DFT results

Formula	Space group	Case	experiment	Method	Volume [Å³ per atom]
tetragonal NbHfC2	P4/mmm	(1+1) SL	-	DFT-PBEsol	11.6
Ti3AlC	Pm-3m	-	-	DFT-PBE	14.6
zinc-blende indium(III) phosphide	F-43m	-1% (110) biaxial strain	unstrained InP (F-43m): volume = 25.27 Å³/atom (diffraction)	MACE-MPA-0 (machine-learned potential)	26.4
RuNbN2	P-6m2	-	-	DFT-PBEsol	10.3
B2NP	P3m1	-	-	DFT-PBEsol	8.7
cubic AlNaSi	F-43m	-	AlNaSi (P4/nmm): volume = 21.03 Å³/atom (diffraction)	PBEsol+D3(BJ)	19.5
tetragonal SnGeO4	I-4m2	-3% (100) biaxial strain	-	DFT-PBEsol	11.7
hexagonal close-packed lanthanum	-	-2.25% (10-10) biaxial strain	unstrained La (Fm-3m): volume = 37.03 Å³/atom (diffraction)	PET-MAD-S 1.6 (machine-learned potential)	35.6
gamma titanium aluminide	-	under uniaxial strain of +2% in the [110] direction	-	DFT-r2SCAN	16.2
γ-magnesium silver antimonide	-	-	MgAgSb (I-4c2): volume = 22.27 Å³/atom (diffraction)	DFT-PBEsol	22.6
AlB2-type yttrium diboride	-	-1.5% (10-10) biaxial strain	unstrained YB2 (P6/mmm): volume = 12.12 Å³/atom (diffraction)	WC	11.6
rhombohedral NaO3Br	R3m	-	NaO3Br (P213): volume = 15.09 Å³/atom (diffraction)	SevenNet-0 (machine-learned potential)	17.2